Relaxed structures from a DFT study of Au on W's site in WSe2 (P63/mmc)

They can include metastable forms and reference structures, such as a clean host or a free molecule. Learned potentials proposed many of the starting structures, and made any amorphous part.

A periodic cell (AuSe36W17, charge -2, atomic moments summing to 0.9 μB), relaxed in r2SCAN+rVV10:
54
Lattice="9.9001 0 0 4.95 8.5737 0 0 0 13.1509" pbc="T T T"
Se 1.889 0.887 1.539
Se 4.977 0.901 1.478
Se 11.504 6.643 1.549
Se 8.039 0.922 1.565
Se 6.598 3.868 1.625
Se 8.314 6.622 1.586
Se 4.958 6.685 1.613
Se 3.257 3.834 1.658
Se 9.897 3.764 1.762
Au 9.898 1.281 3.142
W 6.728 7.562 3.247
W 3.497 1.89 3.265
W 6.41 1.952 3.272
W 4.938 4.789 3.282
W 8.223 4.824 3.33
W 11.525 4.889 3.326
W 13.078 7.548 3.252
W 9.923 7.627 3.281
Se 1.766 0.982 4.858
Se 8.148 1.008 4.857
Se 3.276 3.82 4.923
Se 4.958 6.72 4.907
Se 6.574 3.853 4.958
Se 9.888 3.925 5.027
Se 8.275 6.7 4.986
Se 11.54 6.723 5.022
Se 4.973 0.906 5.057
Se 3.299 1.918 8.186
Se 6.603 1.917 8.187
Se 9.901 1.917 8.182
Se 4.948 4.777 8.179
Se 8.249 4.772 8.178
Se 11.547 4.772 8.175
Se 6.597 7.63 8.184
Se 9.9 7.629 8.188
Se 13.201 7.633 8.183
W 1.654 0.966 9.85
W 4.955 0.969 9.849
W 3.301 3.831 9.848
W 6.602 3.829 9.85
W 9.903 3.829 9.847
W 8.25 6.676 9.848
W 11.556 6.675 9.848
W 8.257 0.968 9.851
W 4.953 6.682 9.851
Se 3.301 1.919 11.511
Se 6.602 1.918 11.512
Se 9.902 1.918 11.517
Se 4.947 4.775 11.519
Se 8.251 4.769 11.519
Se 11.546 4.771 11.519
Se 6.601 7.629 11.514
Se 9.901 7.627 11.508
Se 13.198 7.631 11.515

A periodic cell (AuSe36W17, atomic moments summing to 0.9 μB), relaxed in r2SCAN+rVV10 with forces of up to 0.15 eV/Å left:
54
Lattice="9.9001 0 0 4.95 8.5737 0 0 0 13.1509" pbc="T T T"
Se 4.96 0.877 1.513
Se 1.846 0.903 1.627
Se 8.077 0.954 1.639
Se 3.288 3.82 1.646
Se 6.589 3.844 1.622
Se 8.298 6.644 1.572
Se 11.519 6.635 1.592
Se 4.955 6.708 1.645
Se 9.869 3.827 1.657
Au 9.899 1.328 3.271
W 3.486 1.895 3.288
W 6.407 1.939 3.287
W 4.947 4.777 3.288
W 8.193 4.825 3.297
W 11.546 4.801 3.295
W 6.734 7.559 3.283
W 9.905 7.597 3.289
W 13.095 7.575 3.285
Se 1.833 0.913 4.933
Se 8.09 0.964 4.919
Se 3.292 3.818 4.935
Se 9.868 3.85 4.948
Se 4.956 6.712 4.926
Se 6.584 3.841 4.96
Se 11.524 6.642 4.986
Se 8.293 6.655 5.007
Se 4.96 0.876 5.062
Se 3.298 1.902 8.206
Se 6.598 1.903 8.207
Se 9.897 1.901 8.201
Se 4.946 4.762 8.201
Se 8.248 4.756 8.199
Se 11.545 4.755 8.198
Se 6.596 7.615 8.204
Se 9.899 7.615 8.207
Se 13.196 7.616 8.202
W 1.652 0.954 9.864
W 4.954 0.953 9.865
W 8.256 0.953 9.864
W 3.302 3.814 9.863
W 6.603 3.817 9.864
W 9.903 3.812 9.862
W 4.952 6.67 9.864
W 8.253 6.664 9.863
W 11.556 6.663 9.863
Se 3.297 1.902 11.522
Se 6.598 1.902 11.522
Se 9.897 1.901 11.525
Se 4.945 4.761 11.525
Se 8.249 4.755 11.526
Se 11.545 4.754 11.526
Se 6.598 7.614 11.522
Se 9.899 7.61 11.519
Se 13.195 7.615 11.524

A periodic cell (AuSe36W17, atomic moments summing to 0.9 μB), relaxed in r2SCAN+rVV10 with forces of up to 0.17 eV/Å left:
54
Lattice="9.9001 0 0 4.95 8.5737 0 0 0 13.1509" pbc="T T T"
Se 11.505 6.676 1.546
Se 8.086 0.847 1.599
Se 1.747 0.926 1.648
Se 4.931 0.918 1.562
Se 3.333 3.832 1.633
Se 6.644 3.814 1.637
Se 9.938 3.918 1.649
Se 4.971 6.702 1.631
Se 8.287 6.687 1.569
Au 9.615 1.787 3.287
W 3.413 1.924 3.283
W 6.491 1.879 3.285
W 4.98 4.783 3.284
W 8.259 4.87 3.288
W 11.629 4.873 3.285
W 13.114 7.518 3.284
W 6.691 7.566 3.28
W 9.902 7.617 3.284
Se 1.741 0.932 4.91
Se 3.333 3.831 4.936
Se 6.643 3.814 4.934
Se 9.937 3.927 4.928
Se 4.974 6.704 4.935
Se 8.084 0.848 4.97
Se 4.93 0.917 5.007
Se 8.283 6.694 4.998
Se 11.505 6.676 5.021
Se 3.302 1.907 8.2
Se 6.602 1.907 8.201
Se 9.904 1.906 8.197
Se 4.956 4.765 8.198
Se 8.254 4.764 8.198
Se 11.554 4.762 8.198
Se 6.603 7.623 8.198
Se 9.902 7.624 8.203
Se 13.204 7.621 8.201
W 1.659 0.96 9.86
W 4.958 0.962 9.861
W 8.262 0.96 9.86
W 3.312 3.818 9.86
W 6.611 3.82 9.86
W 9.91 3.817 9.859
W 4.963 6.674 9.86
W 8.258 6.674 9.86
W 11.56 6.672 9.859
Se 3.301 1.907 11.522
Se 6.603 1.907 11.519
Se 9.904 1.907 11.522
Se 4.956 4.765 11.522
Se 8.255 4.763 11.522
Se 11.554 4.762 11.519
Se 6.604 7.623 11.522
Se 9.904 7.62 11.517
Se 13.205 7.62 11.518

A periodic cell (AuSe36W17, charge +1), relaxed in HSE06:
54
Lattice="9.9001 0 0 4.95 8.5737 0 0 0 13.1509" pbc="T T T"
Se 1.898 0.862 1.549
Se 4.962 0.874 1.464
Se 8.033 0.917 1.573
Se 8.323 6.611 1.582
Se 11.505 6.633 1.59
Se 4.951 6.682 1.628
Se 3.25 3.826 1.667
Se 6.636 3.848 1.664
Se 9.888 3.79 1.784
Au 9.905 1.392 3.091
W 3.518 1.862 3.249
W 6.731 7.569 3.233
W 13.092 7.587 3.245
W 6.38 1.902 3.251
W 4.945 4.758 3.278
W 11.541 4.854 3.336
W 9.912 7.632 3.285
W 8.2 4.866 3.38
Se 1.765 0.972 4.823
Se 8.159 1.01 4.816
Se 3.279 3.802 4.914
Se 4.956 6.725 4.871
Se 6.582 3.825 4.953
Se 8.266 6.749 5.004
Se 11.545 6.713 4.989
Se 4.962 0.899 5.059
Se 9.861 4.014 5.058
Se 3.298 1.914 8.204
Se 6.602 1.915 8.203
Se 9.9 1.912 8.2
Se 4.948 4.776 8.199
Se 8.246 4.771 8.199
Se 11.551 4.77 8.198
Se 6.597 7.631 8.203
Se 9.901 7.627 8.204
Se 13.2 7.631 8.2
W 4.956 0.966 9.85
W 3.305 3.827 9.85
W 6.603 3.828 9.85
W 9.905 3.824 9.847
W 8.254 6.679 9.849
W 11.558 6.678 9.849
W 1.653 0.966 9.854
W 8.258 0.967 9.852
W 4.954 6.682 9.851
Se 3.301 1.916 11.496
Se 6.599 1.917 11.496
Se 9.899 1.916 11.503
Se 4.948 4.773 11.501
Se 8.251 4.769 11.498
Se 11.548 4.768 11.5
Se 6.6 7.625 11.499
Se 9.901 7.623 11.493
Se 13.198 7.627 11.5

A periodic cell (AuSe36W17, net moment 1 μB), relaxed in HSE06:
54
Lattice="9.9001 0 0 4.95 8.5737 0 0 0 13.1509" pbc="T T T"
Se 4.959 0.883 1.496
Se 1.897 0.873 1.555
Se 8.02 0.917 1.574
Se 6.61 3.865 1.649
Se 8.32 6.607 1.593
Se 11.5 6.614 1.6
Se 4.955 6.702 1.627
Se 3.274 3.843 1.663
Se 9.887 3.744 1.789
Au 9.9 1.352 3.101
W 6.736 7.578 3.24
W 13.086 7.585 3.248
W 3.49 1.903 3.258
W 6.404 1.939 3.26
W 4.946 4.792 3.283
W 11.549 4.828 3.342
W 9.909 7.616 3.287
W 8.207 4.833 3.357
Se 1.762 0.98 4.829
Se 8.156 1.015 4.819
Se 3.305 3.822 4.927
Se 4.957 6.744 4.882
Se 4.96 0.901 5.036
Se 6.57 3.842 4.954
Se 8.27 6.716 4.991
Se 11.541 6.7 4.985
Se 9.873 3.961 5.05
Se 3.299 1.915 8.2
Se 6.602 1.916 8.2
Se 9.9 1.913 8.196
Se 4.948 4.777 8.195
Se 8.248 4.771 8.194
Se 11.55 4.771 8.193
Se 6.598 7.632 8.199
Se 9.901 7.629 8.2
Se 13.2 7.633 8.197
W 4.955 0.966 9.848
W 3.304 3.828 9.847
W 6.603 3.829 9.848
W 9.904 3.824 9.845
W 4.953 6.683 9.849
W 8.254 6.678 9.847
W 11.557 6.678 9.847
W 1.653 0.967 9.851
W 8.257 0.967 9.851
Se 3.301 1.917 11.496
Se 6.599 1.918 11.496
Se 9.9 1.916 11.503
Se 4.948 4.774 11.5
Se 8.252 4.769 11.499
Se 11.547 4.769 11.499
Se 6.601 7.627 11.498
Se 9.901 7.624 11.493
Se 13.198 7.628 11.499

A periodic cell (AuSe36W17, charge -1), relaxed in HSE06:
54
Lattice="9.9001 0 0 4.95 8.5737 0 0 0 13.1509" pbc="T T T"
Se 4.954 0.893 1.556
Se 3.312 3.843 1.639
Se 6.583 3.859 1.626
Se 8.299 6.636 1.585
Se 11.513 6.611 1.609
Se 1.826 0.918 1.655
Se 8.072 0.944 1.655
Se 9.867 3.802 1.664
Se 4.959 6.72 1.655
Au 9.886 1.286 3.28
W 3.451 1.944 3.289
W 6.429 1.97 3.288
W 4.954 4.797 3.288
W 8.205 4.812 3.29
W 11.569 4.766 3.293
W 6.752 7.557 3.286
W 9.896 7.576 3.288
W 13.08 7.559 3.285
Se 1.818 0.924 4.914
Se 8.079 0.951 4.909
Se 3.314 3.843 4.941
Se 9.869 3.814 4.928
Se 4.959 6.722 4.918
Se 4.954 0.89 5.019
Se 6.583 3.857 4.95
Se 8.296 6.639 4.991
Se 11.516 6.616 4.968
Se 3.3 1.904 8.214
Se 6.599 1.905 8.214
Se 9.898 1.902 8.208
Se 4.947 4.763 8.21
Se 8.25 4.757 8.207
Se 11.546 4.756 8.206
Se 6.598 7.616 8.213
Se 9.9 7.616 8.215
Se 13.197 7.617 8.211
W 1.652 0.955 9.863
W 4.953 0.954 9.865
W 8.255 0.954 9.863
W 3.301 3.815 9.863
W 6.603 3.816 9.864
W 9.902 3.811 9.863
W 4.952 6.67 9.864
W 8.253 6.664 9.863
W 11.554 6.663 9.863
Se 3.298 1.903 11.514
Se 6.6 1.904 11.514
Se 9.899 1.902 11.517
Se 4.947 4.762 11.517
Se 8.251 4.756 11.519
Se 11.545 4.755 11.519
Se 6.599 7.617 11.513
Se 9.9 7.612 11.512
Se 13.197 7.617 11.515

A periodic cell (AuSe36W17, charge -2, net moment 1 μB), relaxed in HSE06:
54
Lattice="9.9001 0 0 4.95 8.5737 0 0 0 13.1509" pbc="T T T"
Se 4.969 0.892 1.521
Se 1.833 0.914 1.644
Se 6.585 3.851 1.634
Se 8.296 6.642 1.595
Se 11.514 6.651 1.581
Se 8.085 0.946 1.66
Se 3.278 3.824 1.66
Se 9.883 3.83 1.663
Se 4.956 6.693 1.653
Au 9.896 1.26 3.279
W 3.482 1.897 3.287
W 6.413 1.944 3.289
W 4.941 4.781 3.288
W 8.222 4.81 3.289
W 11.531 4.839 3.292
W 6.735 7.54 3.286
W 13.079 7.535 3.286
W 9.908 7.607 3.287
Se 1.82 0.922 4.918
Se 8.091 0.955 4.906
Se 3.279 3.824 4.918
Se 9.886 3.84 4.927
Se 6.586 3.851 4.942
Se 4.956 6.696 4.921
Se 8.294 6.646 4.981
Se 11.517 6.657 4.996
Se 4.965 0.888 5.053
Se 3.299 1.905 8.213
Se 6.6 1.905 8.214
Se 9.899 1.905 8.207
Se 4.947 4.763 8.207
Se 8.25 4.757 8.204
Se 11.544 4.757 8.203
Se 6.597 7.615 8.211
Se 9.899 7.616 8.215
Se 13.198 7.618 8.21
W 1.653 0.954 9.863
W 4.954 0.955 9.865
W 8.256 0.955 9.864
W 3.3 3.816 9.863
W 6.603 3.817 9.864
W 9.902 3.814 9.864
W 4.952 6.668 9.864
W 8.251 6.663 9.863
W 11.554 6.662 9.863
Se 3.298 1.904 11.516
Se 6.601 1.904 11.516
Se 9.9 1.903 11.519
Se 4.946 4.762 11.521
Se 8.249 4.757 11.523
Se 11.544 4.757 11.523
Se 6.599 7.617 11.515
Se 9.899 7.613 11.513
Se 13.198 7.618 11.516

A periodic cell (AuSe36W17, charge -3), relaxed in HSE06:
54
Lattice="9.9001 0 0 4.95 8.5737 0 0 0 13.1509" pbc="T T T"
Se 4.996 0.906 1.482
Se 4.979 6.669 1.648
Se 8.313 6.676 1.594
Se 11.53 6.69 1.567
Se 1.851 0.919 1.653
Se 8.103 0.944 1.659
Se 3.276 3.812 1.679
Se 6.626 3.849 1.652
Se 9.912 3.867 1.677
Au 9.916 1.23 3.284
W 3.532 1.857 3.292
W 6.405 1.918 3.291
W 4.959 4.774 3.292
W 8.28 4.858 3.29
W 11.536 4.897 3.296
W 6.733 7.528 3.291
W 13.105 7.509 3.29
W 9.928 7.657 3.291
Se 1.838 0.927 4.917
Se 8.111 0.952 4.91
Se 3.277 3.812 4.907
Se 6.63 3.848 4.926
Se 9.915 3.871 4.92
Se 4.978 6.672 4.936
Se 8.311 6.68 4.989
Se 11.533 6.699 5.018
Se 4.994 0.905 5.099
Se 3.3 1.921 8.216
Se 6.603 1.919 8.217
Se 9.901 1.923 8.215
Se 4.949 4.775 8.209
Se 8.249 4.774 8.207
Se 11.546 4.774 8.205
Se 6.597 7.627 8.214
Se 9.9 7.63 8.221
Se 13.2 7.633 8.214
W 1.657 0.965 9.868
W 4.954 0.972 9.87
W 8.256 0.971 9.87
W 3.299 3.832 9.87
W 6.604 3.83 9.871
W 9.903 3.837 9.871
W 4.952 6.683 9.871
W 8.249 6.677 9.87
W 11.557 6.675 9.87
Se 3.299 1.921 11.524
Se 6.602 1.919 11.525
Se 9.903 1.921 11.524
Se 4.948 4.777 11.532
Se 8.248 4.774 11.533
Se 11.546 4.775 11.534
Se 6.598 7.631 11.526
Se 9.901 7.631 11.52
Se 13.199 7.635 11.525

A periodic cell (AuSe36W17, charge -1, net moment 2 μB), relaxed in HSE06:
54
Lattice="9.9001 0 0 4.95 8.5737 0 0 0 13.1509" pbc="T T T"
Se 11.52 6.719 1.499
Se 1.733 0.883 1.59
Se 4.975 0.926 1.57
Se 4.977 6.639 1.629
Se 8.291 6.693 1.583
Se 8.227 0.827 1.688
Se 3.278 3.781 1.669
Se 6.635 3.799 1.663
Se 9.966 3.952 1.673
W 3.381 1.815 3.26
W 6.511 1.845 3.294
Au 9.398 2.203 3.346
W 4.958 4.748 3.281
W 8.259 4.905 3.296
W 11.607 4.973 3.292
W 13.125 7.436 3.288
W 6.657 7.556 3.254
W 9.93 7.629 3.28
Se 8.174 0.805 4.937
Se 1.668 0.925 4.863
Se 3.28 3.768 4.886
Se 6.622 3.806 4.918
Se 4.991 6.647 4.919
Se 4.938 0.929 4.986
Se 9.959 4.02 4.962
Se 8.267 6.728 4.973
Se 11.518 6.727 5.075
Se 3.305 1.898 8.204
Se 6.608 1.899 8.208
Se 9.911 1.9 8.205
Se 4.959 4.754 8.206
Se 8.257 4.758 8.209
Se 11.561 4.756 8.21
Se 6.607 7.618 8.205
Se 9.906 7.619 8.213
Se 13.213 7.615 8.211
W 1.664 0.95 9.861
W 4.961 0.956 9.861
W 8.266 0.954 9.859
W 3.315 3.805 9.86
W 6.612 3.808 9.859
W 9.914 3.809 9.859
W 4.968 6.664 9.859
W 8.258 6.668 9.86
W 11.565 6.667 9.859
Se 3.306 1.898 11.517
Se 6.611 1.899 11.512
Se 9.911 1.899 11.514
Se 4.96 4.754 11.514
Se 8.257 4.756 11.511
Se 11.56 4.756 11.509
Se 6.608 7.616 11.516
Se 9.908 7.616 11.507
Se 13.213 7.616 11.508

A periodic cell (AuSe36W17, charge +1, net moment 2 μB), relaxed in HSE06:
54
Lattice="9.9001 0 0 4.95 8.5737 0 0 0 13.1509" pbc="T T T"
Se 8.301 6.699 1.504
Se 1.755 0.829 1.645
Se 4.958 0.925 1.58
Se 6.611 3.8 1.646
Se 9.848 3.963 1.644
Se 4.947 6.68 1.642
Se 11.524 6.693 1.576
Se 3.301 3.814 1.66
Se 8.237 0.939 1.755
W 3.406 1.862 3.287
W 6.49 1.891 3.293
Au 10.365 2.17 3.28
W 4.971 4.775 3.288
W 11.564 4.886 3.285
W 8.154 4.964 3.286
W 6.722 7.432 3.286
W 13.134 7.525 3.288
W 9.877 7.609 3.287
Se 8.225 0.935 4.837
Se 1.746 0.831 4.923
Se 3.299 3.813 4.913
Se 6.612 3.803 4.931
Se 9.847 3.957 4.921
Se 4.947 6.679 4.933
Se 4.951 0.922 4.997
Se 11.524 6.691 4.999
Se 8.3 6.698 5.069
Se 3.302 1.908 8.212
Se 6.606 1.906 8.212
Se 9.903 1.907 8.212
Se 4.951 4.763 8.212
Se 8.252 4.763 8.216
Se 11.554 4.764 8.213
Se 6.601 7.623 8.216
Se 9.906 7.626 8.218
Se 13.203 7.625 8.211
W 1.658 0.962 9.863
W 4.96 0.964 9.862
W 8.261 0.96 9.862
W 3.308 3.817 9.862
W 6.607 3.816 9.863
W 9.91 3.816 9.862
W 4.956 6.675 9.862
W 8.259 6.676 9.862
W 11.563 6.675 9.863
Se 3.303 1.908 11.512
Se 6.605 1.906 11.513
Se 9.903 1.907 11.513
Se 4.951 4.763 11.512
Se 8.252 4.763 11.508
Se 11.554 4.764 11.512
Se 6.601 7.622 11.509
Se 9.907 7.624 11.507
Se 13.204 7.625 11.513

A periodic cell (AuSe36W17, charge +1), relaxed in HSE06:
54
Lattice="9.9001 0 0 4.95 8.5737 0 0 0 13.1509" pbc="T T T"
Se 8.296 6.7 1.505
Se 1.758 0.828 1.634
Se 4.981 0.936 1.6
Se 6.606 3.793 1.649
Se 9.85 3.98 1.629
Se 4.938 6.671 1.642
Se 11.546 6.707 1.595
Se 8.23 0.932 1.674
Se 3.282 3.802 1.663
W 3.382 1.829 3.284
W 6.547 1.883 3.295
Au 10.393 2.19 3.273
W 4.963 4.768 3.288
W 11.525 4.881 3.284
W 8.142 4.959 3.287
W 6.706 7.428 3.286
W 9.885 7.616 3.288
W 13.161 7.571 3.292
Se 1.744 0.832 4.929
Se 8.211 0.922 4.927
Se 3.279 3.8 4.907
Se 6.606 3.797 4.931
Se 9.849 3.969 4.932
Se 4.94 6.669 4.935
Se 4.97 0.933 4.978
Se 11.542 6.7 4.98
Se 8.294 6.7 5.068
Se 3.303 1.907 8.211
Se 6.604 1.907 8.211
Se 9.903 1.907 8.211
Se 4.95 4.763 8.212
Se 8.252 4.763 8.215
Se 11.554 4.764 8.211
Se 6.601 7.623 8.216
Se 9.907 7.626 8.217
Se 13.204 7.624 8.211
W 1.657 0.961 9.863
W 4.959 0.964 9.862
W 8.259 0.959 9.862
W 3.307 3.816 9.862
W 6.605 3.815 9.863
W 9.91 3.816 9.862
W 4.955 6.673 9.862
W 8.258 6.675 9.862
W 11.562 6.674 9.862
Se 3.303 1.907 11.514
Se 6.605 1.906 11.514
Se 9.903 1.907 11.514
Se 4.95 4.763 11.513
Se 8.253 4.763 11.508
Se 11.553 4.764 11.513
Se 6.601 7.623 11.509
Se 9.908 7.624 11.508
Se 13.204 7.623 11.514

A periodic cell (AuSe36W17, charge -3, net moment 2 μB), relaxed in HSE06 with forces of up to 0.20 eV/Å left:
54
Lattice="9.9001 0 0 4.95 8.5737 0 0 0 13.1509" pbc="T T T"
Se 4.986 0.91 1.513
Se 11.528 6.722 1.525
Se 1.793 0.91 1.613
Se 8.116 0.865 1.607
Se 9.943 3.951 1.637
Se 4.963 6.668 1.646
Se 8.281 6.683 1.602
Se 3.251 3.784 1.69
Se 6.625 3.814 1.656
W 3.483 1.8 3.277
Au 9.677 1.835 3.292
W 6.45 1.856 3.286
W 4.948 4.755 3.284
W 8.258 4.852 3.293
W 11.551 4.97 3.288
W 13.098 7.503 3.285
W 6.666 7.572 3.275
W 9.943 7.655 3.284
Se 1.763 0.934 4.906
Se 3.252 3.782 4.877
Se 6.62 3.814 4.917
Se 4.967 6.671 4.919
Se 8.109 0.863 4.972
Se 9.938 3.988 4.973
Se 8.272 6.701 4.965
Se 11.528 6.727 5.046
Se 4.977 0.912 5.052
Se 3.303 1.905 8.201
Se 6.604 1.904 8.205
Se 9.908 1.909 8.206
Se 4.955 4.763 8.202
Se 8.252 4.764 8.199
Se 11.553 4.763 8.199
Se 6.602 7.622 8.2
Se 9.901 7.623 8.209
Se 13.205 7.626 8.201
W 1.664 0.952 9.859
W 4.957 0.962 9.862
W 8.258 0.959 9.859
W 3.307 3.815 9.86
W 6.609 3.813 9.86
W 9.907 3.824 9.86
W 4.959 6.674 9.86
W 8.25 6.67 9.86
W 11.561 6.67 9.857
Se 3.301 1.906 11.52
Se 6.607 1.904 11.519
Se 9.908 1.909 11.513
Se 4.955 4.764 11.517
Se 8.252 4.763 11.519
Se 11.554 4.764 11.518
Se 6.603 7.622 11.521
Se 9.904 7.619 11.51
Se 13.203 7.624 11.513

A periodic cell (AuSe36W17, charge -2, net moment 3 μB), relaxed in HSE06:
54
Lattice="9.9001 0 0 4.95 8.5737 0 0 0 13.1509" pbc="T T T"
Se 4.967 0.894 1.519
Se 1.855 0.9 1.591
Se 8.063 0.946 1.603
Se 8.288 6.657 1.602
Se 11.532 6.676 1.591
Se 3.258 3.795 1.68
Se 6.595 3.829 1.652
Se 9.889 3.851 1.652
Se 4.951 6.697 1.666
Au 9.903 1.307 3.282
W 3.483 1.825 3.288
W 6.41 1.89 3.286
W 4.937 4.766 3.287
W 8.23 4.826 3.289
W 11.513 4.858 3.288
W 6.714 7.575 3.287
W 9.914 7.626 3.288
W 13.1 7.59 3.288
Se 3.258 3.796 4.896
Se 6.594 3.829 4.922
Se 9.888 3.856 4.931
Se 4.952 6.696 4.909
Se 1.851 0.901 4.982
Se 8.067 0.946 4.969
Se 8.287 6.659 4.974
Se 11.532 6.674 4.985
Se 4.969 0.894 5.056
Se 3.299 1.902 8.211
Se 6.599 1.902 8.212
Se 9.899 1.903 8.21
Se 4.947 4.761 8.209
Se 8.25 4.757 8.205
Se 11.546 4.756 8.204
Se 6.598 7.616 8.209
Se 9.898 7.617 8.215
Se 13.197 7.62 8.207
W 1.655 0.951 9.863
W 4.952 0.956 9.865
W 8.253 0.951 9.864
W 3.3 3.811 9.863
W 6.604 3.814 9.864
W 9.903 3.815 9.864
W 4.95 6.671 9.863
W 8.249 6.663 9.863
W 11.557 6.664 9.862
Se 3.296 1.901 11.518
Se 6.601 1.902 11.517
Se 9.899 1.902 11.517
Se 4.947 4.761 11.517
Se 8.25 4.756 11.521
Se 11.547 4.757 11.521
Se 6.598 7.616 11.518
Se 9.899 7.613 11.511
Se 13.197 7.618 11.518

A periodic cell (AuSe36W17, net moment 3 μB), relaxed in HSE06:
54
Lattice="9.9001 0 0 4.95 8.5737 0 0 0 13.1509" pbc="T T T"
Se 1.82 0.879 1.593
Se 4.964 0.897 1.554
Se 8.104 0.922 1.604
Se 4.949 6.661 1.641
Se 8.29 6.652 1.598
Se 11.516 6.65 1.599
Se 3.263 3.808 1.675
Se 6.609 3.829 1.662
Se 9.879 3.847 1.691
Au 9.898 1.334 3.219
W 3.421 1.858 3.281
W 6.472 1.896 3.283
W 4.938 4.766 3.291
W 8.252 4.838 3.314
W 11.515 4.84 3.321
W 6.69 7.543 3.276
W 9.905 7.614 3.293
W 13.118 7.558 3.275
Se 1.764 0.916 4.918
Se 8.154 0.961 4.911
Se 3.278 3.799 4.922
Se 6.599 3.819 4.931
Se 4.948 6.678 4.919
Se 4.961 0.903 5.015
Se 9.883 3.927 4.993
Se 8.274 6.686 4.99
Se 11.537 6.694 4.991
Se 3.297 1.901 8.215
Se 6.599 1.902 8.216
Se 9.898 1.902 8.213
Se 4.947 4.759 8.212
Se 8.248 4.758 8.211
Se 11.546 4.758 8.21
Se 6.596 7.615 8.215
Se 9.898 7.615 8.216
Se 13.199 7.617 8.214
W 1.652 0.953 9.864
W 4.954 0.953 9.864
W 8.256 0.954 9.864
W 3.302 3.813 9.863
W 6.603 3.814 9.864
W 9.903 3.812 9.863
W 4.953 6.667 9.864
W 8.252 6.665 9.863
W 11.555 6.666 9.863
Se 3.298 1.902 11.512
Se 6.599 1.902 11.512
Se 9.899 1.903 11.515
Se 4.946 4.758 11.515
Se 8.249 4.756 11.516
Se 11.546 4.757 11.515
Se 6.598 7.614 11.512
Se 9.899 7.613 11.51
Se 13.197 7.615 11.513

A periodic cell (AuSe36W17, net moment 1 μB), relaxed in HSE06:
54
Lattice="9.9001 0 0 4.95 8.5737 0 0 0 13.1509" pbc="T T T"
Se 4.958 0.88 1.524
Se 1.859 0.871 1.615
Se 8.071 0.936 1.636
Se 6.595 3.84 1.644
Se 8.311 6.622 1.578
Se 11.509 6.629 1.604
Se 3.275 3.82 1.669
Se 9.877 3.828 1.697
Se 4.952 6.698 1.65
Au 9.908 1.34 3.22
W 3.479 1.882 3.281
W 6.414 1.93 3.283
W 4.95 4.777 3.291
W 8.188 4.833 3.321
W 11.533 4.819 3.315
W 6.748 7.535 3.273
W 9.9 7.598 3.293
W 13.09 7.571 3.277
Se 1.801 0.914 4.894
Se 8.125 0.974 4.876
Se 3.287 3.811 4.923
Se 4.953 6.715 4.909
Se 4.956 0.886 5.046
Se 6.579 3.831 4.955
Se 9.872 3.909 4.992
Se 8.29 6.666 5.011
Se 11.526 6.662 4.985
Se 3.298 1.902 8.215
Se 6.599 1.902 8.216
Se 9.898 1.901 8.21
Se 4.946 4.761 8.21
Se 8.247 4.757 8.21
Se 11.547 4.757 8.209
Se 6.597 7.616 8.214
Se 9.9 7.616 8.217
Se 13.198 7.617 8.213
W 1.651 0.953 9.865
W 4.953 0.953 9.864
W 8.256 0.953 9.865
W 3.302 3.813 9.863
W 6.601 3.814 9.864
W 9.903 3.811 9.862
W 4.952 6.668 9.864
W 8.252 6.664 9.863
W 11.555 6.663 9.863
Se 3.298 1.902 11.513
Se 6.599 1.902 11.512
Se 9.899 1.902 11.517
Se 4.946 4.76 11.516
Se 8.249 4.755 11.515
Se 11.546 4.755 11.516
Se 6.598 7.614 11.513
Se 9.9 7.612 11.509
Se 13.197 7.615 11.514

A periodic cell (AuSe36W17, charge +1), relaxed in DD-RSH-CAM with forces of up to 0.12 eV/Å left:
54
Lattice="9.9001 0 0 4.95 8.5737 0 0 0 13.1509" pbc="T T T"
Se 1.903 0.86 1.542
Se 4.963 0.875 1.462
Se 8.031 0.917 1.568
Se 8.324 6.611 1.577
Se 11.505 6.634 1.586
Se 4.951 6.683 1.623
Se 3.252 3.826 1.66
Se 6.635 3.849 1.658
Se 9.888 3.798 1.77
Au 9.906 1.399 3.093
W 3.515 1.865 3.249
W 6.731 7.568 3.233
W 13.093 7.586 3.247
W 6.384 1.905 3.252
W 4.945 4.759 3.278
W 11.541 4.851 3.333
W 9.912 7.632 3.285
W 8.199 4.864 3.38
Se 1.77 0.969 4.832
Se 8.156 1.008 4.825
Se 3.28 3.802 4.92
Se 4.956 6.724 4.878
Se 6.58 3.825 4.959
Se 8.266 6.748 5.009
Se 11.544 6.71 4.993
Se 4.962 0.899 5.063
Se 9.86 4.012 5.062
Se 3.297 1.913 8.2
Se 6.602 1.914 8.199
Se 9.9 1.911 8.196
Se 4.947 4.776 8.194
Se 8.246 4.771 8.195
Se 11.55 4.77 8.194
Se 6.596 7.631 8.198
Se 9.901 7.627 8.2
Se 13.199 7.631 8.196
W 4.956 0.966 9.85
W 3.305 3.827 9.849
W 6.603 3.828 9.85
W 9.905 3.824 9.847
W 8.253 6.679 9.848
W 11.558 6.678 9.849
W 1.653 0.966 9.854
W 8.258 0.966 9.852
W 4.954 6.682 9.851
Se 3.301 1.916 11.501
Se 6.599 1.916 11.5
Se 9.899 1.915 11.507
Se 4.948 4.773 11.505
Se 8.25 4.768 11.502
Se 11.547 4.767 11.504
Se 6.6 7.625 11.503
Se 9.901 7.623 11.497
Se 13.197 7.627 11.504
